FeCl3, two-dimensional (2D) nanosheet; r²SCAN (remark: not the ground state); ionization energy: 7.9 eV
TaCu (Pm-3m, cubic); PET-OMat-S (machine-learned potential); shear modulus (Hill average): 25.50 GPa; Young's modulus (Hill average): 73.13 GPa; energy relative to the P63/mmc structure: -428.0 meV/atom; Poisson's ratio (Hill average): 0.434
La2MgSnO6 (P4/mmm, tetragonal); GGA-PBEsol; density: 6.789 g/cm³; mean distance to the nearest neighbour: 2.119 Å; lattice constant a: 3.971 Å; lattice constant c: 8.015 Å; mean distance from the Mg site to its 6 nearest neighbours: 1.989 Å
GaAlO3 (Cm, monoclinic), -1% uniaxial strain along [001]; GGA-PBEsol; longest distance from Ga to its first shell of neighbours: 2.045 Å; mean transverse strain: 0.327 %
In2AlSbAs2 (Cm, monoclinic); GGA-PBE; formation energy: -0.2 eV/atom
Mo4S3Se4Te (Cm); LDA; theoretical smallest direct gap: 1.084 eV
Mg2ZnO3 (P-3m1, trigonal), +1.2% biaxial strain in the (0001) plane; LDA; volume: 9 Å³/atom
Ga2Al3Sb2As3 (Cm, monoclinic); GGA-PBE; mean distance from the Sb site to its 4 nearest neighbours: 2.662 Å
Fe2CoPt (Pmm2, orthorhombic); MACE-MPA-0 (machine-learned potential) (remark: doubtful: it relaxed to a cell whose proportions differ from the given one's by over 8%; without LO-TO splitting); highest zone-center phonon frequency: 256 cm-1
24R-SiC (R3m), +3.6% biaxial strain in the (0001) plane; Tersoff (force field); volume: 10 Å³/atom; vs experimental value: unstrained SiC (24-layer polytype, R3m): volume = 10.37 Å³/atom (diffraction)
ordered AlP0.5As0.5 (R3m, rhombohedral), -2.4% biaxial strain in the (0001) plane; HSE06@PBE; theoretical smallest direct gap: 2.877 eV
ZrS2, two-dimensional (2D) nanosheet; HSE; electron affinity: 5.0 eV
BaCaCd4Sb4 (P2/m); r²SCAN; theoretical smallest direct gap: 0.385 eV
NaVO2 (C2/m, monoclinic), +2.4% biaxial strain in the (100) plane, other dimensions held; r²SCAN+rVV10; density of states within about 0.4 eV of the Fermi level: 0.448 states/eV per atom; largest spin moment on one atom: 1.761 μB; energy relative to the unstrained cell: 11.76 meV/atom; mean in-plane stress, positive in tension: 7.289 GPa; vs experimental value: unstrained NaVO2 (C2/m): ordered moment = 0.98 μB (powder, for V)
chalcopyrite MgSiP2, +1.5% biaxial strain in the (001) plane; mBJ; theoretical band gap: 2.0 eV; vs experimental value: unstrained MgSiP2 (chalcopyrite, I-42d): band gap = 2.34 eV (UV-vis-NIR transmittance)
rock-salt ZrC; RPBE; density of states within about 0.2 eV of the Fermi level: 0.153 states/eV per atom; mean Fermi velocity: 5.607 10⁵ m/s
SiO2 (P6422, hexagonal); GGA-PBE; volume: 14 Å³/atom; vs experimental value: volume = 13.23 Å³/atom (diffraction)
InGaAl2N4 (I-42m, tetragonal); HSE06@PBE; theoretical smallest direct gap: 2.927 eV
CoPt3Cu3 (Imm2, orthorhombic); SevenNet-l3i5 (machine-learned potential); formation energy: 0.0 eV/atom
RuMoCN (P-6m2, hexagonal); MACE-MPA-0 (machine-learned potential); volume: 10 Å³/atom
ScSbSe3 (R3m, rhombohedral); PET-OMAD-S (machine-learned potential); lowest optical phonon at the zone centre (negative if imaginary): 56.76 cm⁻¹
ordered GaSe0.25S0.75 (P3m1, trigonal), -0.8% biaxial strain in the (0001) plane; PBE+D3; hole mass (harmonic mean over directions): 0.369 m_e
In3GaSe4, sheet, +1.2% uniaxial strain in its plane, at right angles to a shortest lattice vector; HSE06@PBE (remark: doubtful); electron affinity: 4.4 eV
LiAgB2C2 (P-3m1); SevenNet-l3i5 (machine-learned potential) (remark: doubtful: it relaxed to a cell whose proportions differ from the given one's by over 8%); volume: 9 Å³/atom
GdTaP2Cl2 (R-3m); HSEsol; theoretical band gap: 0.0 eV
PtSiCSn (P3m1, trigonal), +0.75% biaxial strain in the (0001) plane; rev-vdW-DF2; strain normal to the (0001) plane: -0.418 %
Sn2GeSi4 (R3m, rhombohedral), +1% biaxial strain in the (0001) plane; GGA-PBE; lattice constant a: 4.143 Å; lattice constant c: 71.45 Å; density: 3.962 g/cm³; mean distance to the nearest neighbour: 2.483 Å; shortest distance from Sn to its first shell of neighbours: 2.572 Å; longest distance from Sn to its first shell of neighbours: 2.761 Å
MgCd2ZnO4 (Cm), -2.25% uniaxial strain along [100]; B3LYP; theoretical smallest direct gap: 2.297 eV
layered perovskite Na2La2Ti3O10; LDA; mean electron effective mass: 0.55 m_e
ZnGeAs2 (R3m, rhombohedral); SevenNet-0 (machine-learned potential); volume: 24 Å³/atom; vs experimental value: ZnGeAs2 (I-42d): volume = 22.40 Å³/atom (diffraction)
BaAlSi (P-6m2), -1.5% biaxial strain in the (0001) plane, other dimensions held; GGA-PBEsol; lowest optical phonon at the zone centre (negative if imaginary): 114.0 cm⁻¹
Ca2AlTaO6 (I4/m), -1% uniaxial strain along [100]; SevenNet-l3i5 (machine-learned potential); volume: 11 Å³/atom